Q: What does r²SCAN, corrected for spin-orbit coupling give for GaS$_{9}$SbTb$_{4}$ [Aea2, #41] (remark: 4f levels left out)?
A: The computed direct gap E$_{g}$^dir is 2.58 eV.
Experiment gives it a band gap of 2.44 eV (orthorhombic).

Task: estimate the rVV10 result for C$_{2}$GeTi$_{3}$ MAX phase.
Answer: bulk modulus 170 GPa
As measured, C2GeTi3 (P63/mmc) has a bulk modulus of 186 GPa (300 K, ultrasonic pulse echo).

Task: estimate the vdW-DF3-opt2 result for Th3P4-type La$_{3}$Se$_{4}$.
Answer: volume 26.2 Å^3/atom
In experiments on La3Se4 (I-43d), the volume is 26.45 Å³/atom (diffraction).

Q: What does rev-vdW-DF2 give for monoclinic O$_{2}$W?
A: The volume is 11.2 Å^3/atom.
In experiments on O2W (P21/c), the volume is 11.09 Å³/atom (diffraction).

Q: What does r2SCAN give for 2H-S$_{2}$Sn?
A: The cohesive energy (E$_{c}$) is 3.55 eV atom⁻¹.
In the lab, it shows a cohesive energy of 3.49 eV per atom (heats of formation).

Q: What does r²SCAN+D3 give for GeS$_{3}$Sn [P2$_{1}$/c, #14]?
A: The E$_{form}$ is -0.45 eV atom⁻¹.

Task: estimate the vdW-DF2 result for BrLaO [P4/nmm, #129].
Answer: E$_{form}$ -3.24 eV atom⁻¹

Task: estimate the PBEsol result for orthorhombic CuGeO$_{3}$.
Answer: E$_{form}$ -1.21 eV atom⁻¹